| Crystal | Space group | Case | Functional | Remark | Cell volume per atom [A^3/atom] | measured |
|---|---|---|---|---|---|---|
| RuIr | P4/mmm | - | DFT-PBE | - | 14.1 | - |
| CaGa | Cmcm, orthorhombic | - | PET-OMat-S (machine-learned potential) | - | 26.3 | - |
| Ti2AlN | P63/mmc | - | PET-OMAD-S (machine-learned potential) | - | 12.9 | - |
| InAl2As3 | Imm2 | - | DFT-PBEsol | - | 24.5 | - |
| antiperovskite Sc3InN | - | - | DFT-PBEsol | - | 17.2 | volume = 17.60 Å³/atom (diffraction) |
| cubic rubidium hexabromotellurate | - | - | DFT-PBEsol | - | 34.2 | - |
| SrGaSnH | P3m1, trigonal | -0.8% isotropic strain within the (0001) plane | MACE-MPA-0 (machine-learned potential) | - | 21.7 | unstrained SrGaSnH (P3m1): volume = 22.59 Å³/atom (diffraction) |
| WRu2Al | Fm-3m | - | DFT-PBEsol | - | 14.0 | - |
| AlBP2 | P-4m2, tetragonal | -1.5% isotropic strain within the (110) plane | DFT-PBE | - | 15.7 | - |
| Zr2CB | P-3m1, trigonal | - | DFT-PBEsol | - | 13.5 | - |
| hexagonal diamond silicon | P63/mmc, hexagonal | - | DFT-PBE | - | 20.4 | Si (Fd-3m): volume = 20.02 Å³/atom (298 K, diffraction) |
| RuNiSi4 | P4/mmm, tetragonal | - | MACE-MPA-0 (machine-learned potential) | doubtful: it relaxed to a cell whose proportions differ from the given one's by over 8% | 14.4 | - |
| γ-titanium aluminide | P4/mmm, tetragonal | - | optB88-vdW | - | 16.1 | - |
| D022 niobium trialuminide | I4/mmm, tetragonal | uniaxial strain ε = +1% along [110] | PET-MAD-S 1.6 (machine-learned potential) | - | 15.9 | - |
| TaWMo2 | Fm-3m | - | DFT-r2SCAN | - | 16.2 | - |
| cubic strontium fluoride | - | - | SCAN | - | 16.1 | volume = 15.54 Å³/atom (diffraction) |
| rock-salt scandium monosulfide | Fm-3m, cubic | - | PET-OMat-S (machine-learned potential) | - | 17.8 | volume = 17.23 Å³/atom (diffraction) |
| beta-cristobalite silicon dioxide | I-42d, tetragonal | +1% isotropic strain within the (001) plane | non-SCC DFTB (tight binding) | - | 14.3 | unstrained SiO2 (P3221): volume = 12.54 Å³/atom (diffraction) |
| LaPt5 | P6/mmm, hexagonal | - | DFT-PBE | - | 19.0 | volume = 18.42 Å³/atom (diffraction) |
| ZB indium(III) phosphide | - | uniaxial strain ε = -2% along [111] | DFT-PBEsol | - | 25.1 | unstrained InP (F-43m): volume = 25.03 Å³/atom (diffraction) |
| anatase titania | - | -1% isotropic strain within the (001) plane | GFN1-xTB (tight binding) | - | 10.1 | unstrained TiO2 (I41/amd): volume = 12.01 Å³/atom (diffraction) |
| BaS3 | P-421m | -1% biaxial strain in the (110) plane | DFT-PBEsol | - | 23.4 | unstrained BaS3 (P21212): volume = 24.16 Å³/atom (diffraction) |
| ScCu2Si2 | I4/mmm, tetragonal | - | PET-OMAD-S (machine-learned potential) | - | 14.3 | - |
| A15 Nb3Sb | - | - | DFT-PBEsol | - | 17.9 | volume = 18.24 Å³/atom (diffraction) |
| TiTaAl2 | I4/mmm, tetragonal | - | DFT-PBE | - | 16.4 | - |
| wurtzite zinc(II) oxide | - | +2.4% isotropic strain within the (0001) plane | DFT-PBEsol | - | 12.0 | unstrained ZnO (P63mc): volume = 11.80 Å³/atom (diffraction) |
| Pt2Ga3 | P-3m1, trigonal | - | DFT-PBEsol | - | 16.3 | volume = 15.95 Å³/atom (diffraction) |
| zinc-blende ZnSe | F-43m, cubic | uniaxial strain ε = -0.8% along [001] | Stillinger-Weber (force field) | - | 22.7 | unstrained ZnSe (F-43m): volume = 22.76 Å³/atom (diffraction) |
| aluminum trichloride (AlCl3) | R-3c, rhombohedral | - | DFT-PBEsol | - | 20.0 | AlCl3 (C2/m): volume = 22.09 Å³/atom (diffraction) |
| LaCuS2 | R-3m | - | MACE-MPA-0 (machine-learned potential) | - | 30.3 | LaCuS2 (P21/c): volume = 20.86 Å³/atom (diffraction) |
| hcp Sc | P63/mmc | - | DFT-PBE | - | 24.6 | volume = 25.00 Å³/atom (diffraction) |
| alpha-tungsten carbide | - | +3% isotropic strain within the (0001) plane | DFT-PBEsol | - | 10.8 | unstrained WC (P-6m2): volume = 10.32 Å³/atom (diffraction) |